Calculations on SrAuSi3 (I4mm) with rev-vdW-DF2 yield a ΔEf of -0.39 eV/atom.
With RPBE, we obtain for Cs2TlAgBr6 (Fm-3m) a ΔEf of -1.01 eV/atom.
Calculations on tetragonal LTB (#110) with rev-vdW-DF2 yield a ΔEf of -2.54 eV/atom. As measured, it has a formation enthalpy of -3377 kJ/mol (tetragonal).
Calculations on AlB2-type YB2 (P6/mmm) with SCAN yield a ΔEf of -0.60 eV/atom.
Calculations on NaBH4 (P42/nmc) with r²SCAN yield a ΔEf of -0.38 eV/atom. As measured, NaBH4 (cubic, Fm-3m) has a formation enthalpy of -192 kJ/mol.
Calculations on L12 uranium trialuminide with r²SCAN yield a ΔEf of -0.30 eV/atom. Experiment gives it a formation enthalpy of -105.4 kJ/mol (powder, 293 K, acid solution calorimetry).
With SCAN, we obtain for SrAl2O4 (P21) a ΔEf of -3.36 eV/atom. In the lab, SrAl2O4 (P21) shows a formation enthalpy of -2338.9 kJ/mol (α, 298 K).
Calculations on α-titanium aluminum carbide 312 with LAK yield a ΔEf of -0.80 eV/atom.